Calculated properties

## Ti2Co2SnTe (space group P-4m2)
HSE06 hybrid DFT results
calculated smallest direct band-gap energy E$_{g}$,dir: 1.32 eV

## Ba1 Li2 O8 W2 (space group P2$_{1}$/c)
HSE06 hybrid DFT results
calculated smallest direct band-gap energy E$_{g}$,dir: 6.57 eV
calculated band gap with SOC: 6.52 eV

## Pb1 S2 (space group P$\bar{3}$m1)
HSE06 hybrid DFT results
calculated smallest direct band-gap energy E$_{g}$,dir: 0.98 eV
calculated band gap with SOC: 0.91 eV

## monoclinic Dy$_{2}$O$_{3}$
HSE06 hybrid DFT results
remark: 4f levels left out
calculated smallest direct band-gap energy E$_{g}$,dir: 5.76 eV
calculated band gap with SOC: 5.54 eV
measured: Dy2O3 (Ia-3): band gap = 4.9 eV, band gap = 4.9 eV (optical edge)

## As5 Br1 Cl2 Ga5 H5 I2 (space group P3m1)
HSE06+D3 results
calculated smallest direct band-gap energy E$_{g}$,dir: 1.42 eV
calculated band gap with SOC: 1.07 eV
crystal density: 4.25 g/cm3
energy above the convex hull of competing phases: 49 meV per atom

## I1 Sb1 Te1 (space group Pnma)
HSE06 hybrid DFT results
calculated smallest direct band-gap energy E$_{g}$,dir: 1.59 eV

## Be1 Li1 Sb1 (space group F$\bar{4}$3m)
HSE06 hybrid DFT results
calculated smallest direct band-gap energy E$_{g}$,dir: 2.62 eV
calculated band gap with SOC: 1.30 eV

## Ge31Si (space group P3m1)
HSE06 hybrid DFT results
calculated smallest direct band-gap energy E$_{g}$,dir: 0.71 eV

## HgTiO3 (space group R3c)
HSE06 hybrid DFT results
calculated smallest direct band-gap energy E$_{g}$,dir: 2.79 eV

## Sr2Al2TiGeO6(BO3)2 (space group P-3)
HSE06 hybrid DFT results
calculated smallest direct band-gap energy E$_{g}$,dir: 4.42 eV

## F3 O9 Ta3 Te1 Tl2 (space group P2$_{1}$3)
HSE06 hybrid DFT results
calculated smallest direct band-gap energy E$_{g}$,dir: 5.56 eV

## Ba5 O6 Sr1 (space group Cmmm)
HSE06 hybrid DFT results
calculated smallest direct band-gap energy E$_{g}$,dir: 3.41 eV
crystal density: 5.86 g/cm3
energy above the convex hull of competing phases: 16 meV per atom